The (001) face of monoclinic Zn₃Ta₂O₈ (space group C2/c) (a half-occupied layer of Zn termination above 2 O, from the bulk band edges) was studied in HSE06, where its EA equals 2.42 eV.
The (101) face of tetragonal Sr₃In₂O₆ (space group I4/mmm) (InO termination above O, from the bulk band edges) was studied in HSE06, where its EA equals 2.72 eV.
Within HSE06, the (001) surface of MgSn2F6 (space group P21/c) (ending in Sn over F, from the bulk band edges) is found to have an EA of 1.92 eV.
Within r²SCAN, the (10-11) surface of Ba4ZrO6 (space group R-3c) (ending in O over 2 Ba, from the bulk band edges) is found to have an EA of -0.28 eV.
Within HSE06, the (101) surface of NdZnAsO (space group P4/nmm) (ending in As over ZnO, from the bulk band edges) (remark: 4f levels left out) is found to have an EA of 3.37 eV.
The (001) face of CaFe2O4-type BaLa₂O₄ (O termination above O and Ba, from the bulk band edges) was studied in HSE06, where its EA equals 0.91 eV.
Within r²SCAN, the (100) face of monoclinic Ca₄Al₂Si₂O₁₁ (space group C2) (a half-occupied layer of O termination above Ca, from the bulk band edges) is found to have an EA of 1.42 eV.
The (110) face of gamma-lithium iodate (O termination above I and O, from the bulk band edges) was studied in HSE06, where its EA equals 1.42 eV.
The (101) face of zircon-type calcium chromate (O termination above Cr, O and 2 O, from the bulk band edges) was studied in r²SCAN, where its EA equals 6.57 eV.
Within r2SCAN+rVV10, the (100) surface of BiF5 (space group I4/m) (ending in F over F, from the bulk band edges) is found to have an EA of 8.29 eV.
The (001) face of monoclinic Nb₂O₂F₃ (space group C2/c) (F termination above O, from the bulk band edges) was studied in HSE06, where its EA equals 3.41 eV.
Within HSE06, the (110) face of cubic Ca₃AsBr₃ (space group Pm3̄m) (a half-occupied layer of Ca₂Br₂ termination above CaAsBr, from the bulk band edges) is found to have an EA of 1.27 eV.
Within HSE06, the (100) face of orthorhombic tin selenide (space group Pnma) (Sn termination above Se, from the bulk band edges) is found to have an EA of 3.65 eV. As measured, it has an electron affinity of 4.03 eV (orthorhombic (GeS-type, Pnma), (100) face, photoemission plus optical absorption).
Within r2SCAN+rVV10, the (110) surface of CsCeSiS4 (space group Pnma) (ending in S (out of 3 S) over Cs, 2 S (out of 3 S), Si, CeS, CeS, Si and 3 S, from the bulk band edges) is found to have an EA of 3.20 eV.
The (021) face of monoclinic Mg₂PdF₈ (space group C2/m) (F termination above MgF₂, from the bulk band edges) was studied in r²SCAN, where its EA equals 7.56 eV.
Within HSE06, the (110) face of orthorhombic La₂WO₆ (space group Pmn2₁) (O termination above 2 O, a half-occupied layer of W, La₂O, 2 O, O and LaO₂, from the bulk band edges) is found to have an EA of 3.02 eV.
Within r²SCAN, the (001) surface of WO3 (space group P212121) (ending in O over WO2, from the bulk band edges) is found to have an EA of 6.07 eV. Measurements on WO3 (P21/c) find an electron affinity of 6.4 eV.
Within r2SCAN+rVV10, the (001) face of tetragonal Hg₂Cd₂ZnSe₅ (space group I4̄m2) (a half-occupied layer of Hg termination above Se and Cd, from the bulk band edges) is found to have an EA of 5.13 eV.
Within HSE06, the (001) face of monoclinic MnHP₂O₇ (manganese(III) hydrogen pyrophosphate) (space group P2₁/c) (Mn termination above HO₄, from the bulk band edges) is found to have an EA of 5.44 eV.
The (10-1) surface of InAl3N4 (space group Cm) (ending in N over 2 Al, N and InAlN2, from the bulk band edges) was studied in HSE06, where its EA equals 3.23 eV.
The (10-11) surface of PdGeF6 (space group R-3) (ending in half a plane of Pd over F, from the bulk band edges) was studied in HSE06, where its EA equals 6.31 eV.
The (100) surface of InAl4S7 (space group Pmn21) (ending in InS over AlS2, from the bulk band edges) was studied in r²SCAN, where its EA equals 5.24 eV.
Within r2SCAN+rVV10, the (10-12) surface of GeAs4Se7 (space group P-3m1) (ending in half a plane of GeSe over AsSe, from the bulk band edges) is found to have an EA of 4.58 eV.
Within r²SCAN, the (100) face of chiolite Na₅Al₃F₁₄ (2 Na termination above a half-occupied layer of F and 2 F, from the bulk band edges) is found to have an EA of -0.46 eV.